Sn₂PbSi (No. 5) was studied in PET-MAD-S 1.6 (machine-learned potential), where its V/N equals 32.4 Å³/atom.
Within r²SCAN, Al₅As₄Sb (No. 160) is found to have a V/N of 24.1 Å³/atom.
Measurements on unstrained CuAlO2 (R-3m) find a volume of 10.04 Å³/atom (diffraction). delafossite CuAlO₂ (No. 166) (ε_[112̄0] = +0.8%, uniaxial) was studied in GGA-PBEsol, where its V/N equals 10.0 Å³/atom.
Within LDA, Ca2AuBi (Fm-3m) (-2.25% biaxial strain in the (001) plane) is found to have a V/N of 24.4 Å³/atom.
SrMnAs (No. 129) was studied in r2SCAN+D3(BJ) (remark: not the ground state; doubtful: it relaxed to a cell whose proportions differ from the given one's by over 8%), where its V/N equals 25.6 Å³/atom.
Within LDA, Na₂SnSTe₂ (No. 156) is found to have a V/N of 25.9 Å³/atom.
As measured, PdP2O6 (Pmna) has a volume of 13.41 Å³/atom (diffraction). Within N12, PdP2O6 (Pmna) is found to have a V/N of 14.4 Å³/atom.
Within r²SCAN, CdZn₃Se₂STe (No. 8) is found to have a V/N of 24.7 Å³/atom.
Sc₂In₂BN₅ (No. 160) was studied in r²SCAN, where its V/N equals 10.7 Å³/atom.
Within PET-OMat-S (machine-learned potential), Ba₂TiFeO₆ (No. 225) is found to have a V/N of 13.3 Å³/atom.
Within HSEsol, Mg2InHf3Ir6 (Immm) is found to have a V/N of 15.9 Å³/atom.
In experiments on CaSiO3 (P-1), the volume is 12.18 Å³/atom (diffraction). Within HSE, cubic CaSiO₃ perovskite is found to have a V/N of 9.1 Å³/atom.
Within SCAN, La2Co2I (P-6m2) is found to have a V/N of 25.1 Å³/atom.
NbMoCN (P-6m2) was studied in optB88-vdW, where its V/N equals 10.9 Å³/atom.
Ba₅Ga (No. 123) was studied in MACE-MPA-0 (machine-learned potential), where its V/N equals 52.9 Å³/atom.
Al₄NPAs₂ (No. 111) was studied in GFN1-xTB (tight binding), where its V/N equals 18.9 Å³/atom.